DFT results

tetragonal ZrGeTe in P4/nmm, No. 129, +2.4% [001] uniaxial strain by PBE+D3(BJ) (remark: without LO-TO splitting) => highest zone-center phonon 238 cm⁻¹
trigonal BaSi2 in P-3m1, +1.5% shear strain between [11-20] and [0001] by PBE+D3 (remark: without LO-TO splitting) => highest zone-center phonon 406 cm⁻¹; vs lab value: BaSi2 (orthorhombic, Pnma): highest zone-centre phonon 486 cm⁻¹ (film, Raman microscopy)
tetragonal ordered Cs0.5K0.5F in P4/mmm, No. 123, fixed CsRbF2 cell by PET-MAD-S 1.6 (machine-learned potential) (remark: without LO-TO splitting) => highest zone-center phonon 193 cm⁻¹
rhombohedral BiAlSe3 in R3c, No. 161 by MACE-MPA-0 (machine-learned potential) (remark: without LO-TO splitting) => highest zone-center phonon 239 cm⁻¹
dhcp Al in P63/mmc by PET-OMat-S (machine-learned potential) (remark: without LO-TO splitting) => highest zone-center phonon 302 cm⁻¹
cubic KMgH3 in Pm-3m, No. 221, (001) biaxial strain, ε = +1.5% by DFT-PBEsol (remark: without LO-TO splitting) => highest zone-center phonon 1255 cm⁻¹
L10 NiCu by PET-OMat-S (machine-learned potential) (remark: without LO-TO splitting) => highest zone-center phonon 281 cm⁻¹
3R-MoS2 in R3m, No. 160 by rVV10 (remark: without LO-TO splitting) => highest zone-center phonon 441 cm⁻¹; vs lab value: MoS2 (P63/mmc): highest zone-centre phonon 470 cm⁻¹ (300 K, infrared reflectivity)
trigonal AgNiSn2 in P-3m1, No. 164 by PET-OMat-S (machine-learned potential) (remark: without LO-TO splitting) => highest zone-center phonon 209 cm⁻¹
Mg2H2O3, sheet, +0.75% biaxial strain in its plane by PET-OMat-S+D3(BJ) (machine-learned potential) (remark: without LO-TO splitting) => highest zone-center phonon 3848 cm⁻¹
hexagonal La2ScAlO6 in P-6m2, No. 187, fixed Y2ScAlO6 cell by MACE-MPA-0 (machine-learned potential) (remark: without LO-TO splitting) => highest zone-center phonon 872 cm⁻¹
CsCl-type CoAl, +4.5% axial strain along [111] at fixed cross-section by DFT-PBEsol (remark: without LO-TO splitting) => highest zone-center phonon 334 cm⁻¹
rhombohedral CoCu2Al in R3m, No. 160 by EAM (force field) (remark: without LO-TO splitting) => highest zone-center phonon 290 cm⁻¹
wurtzite AlN in P63mc, +1% biaxial strain in the (10-10) plane, other dimensions held by DFT-PBE (remark: without LO-TO splitting) => highest zone-center phonon 691 cm⁻¹; vs lab value: AlN (F-43m): highest zone-centre phonon 646 cm⁻¹ (film, infrared spectroscopic ellipsometry)
Ba2BiVO6 in P4/mmm by PET-OMat-S (machine-learned potential) (remark: without LO-TO splitting) => highest zone-center phonon 594 cm⁻¹
trigonal Sc2YLuO6 in P3m1, No. 156 by SevenNet-l3i5 (machine-learned potential) (remark: without LO-TO splitting) => highest zone-center phonon 588 cm⁻¹